With r2SCAN, we obtain for orthorhombic ScGe<sub>2</sub> [Cmcm] (no spin) a calculated bandgap of 0.00 eV. Experiment gives ScGe2 (Cmcm) a band gap of 0 eV (a metal, no gap). With r2SCAN, we obtain for rhombohedral AgSbTe<sub>2</sub> [R-3m] a modulus of rigidity (G) of 19 GPa and a modulus of elasticity of 52 GPa.